Calculated properties

Calculations on Ca3In2As4 (Pnnm) (+1.5% biaxial strain in the (010) plane) with GGA-PBEsol yield an a of 6.615 angstrom, a b of 15.89 angstrom, a cell length c of 4.391 angstrom, a crystal density of 4.674 g/cc, a mean nearest-neighbour distance of 2.775 angstrom and a distance from arsenic to the closest atom in its first coordination shell of 2.665 angstrom. Experimentally, Ca3In2As4 (Pnnm) has a = 6.595 Å (crystal structure determination, on the paper's own axes). Experimentally, unstrained Ca3In2As4 (orthorhombic) has a density of 4.69 g/cm³ (calculated from X-ray cell).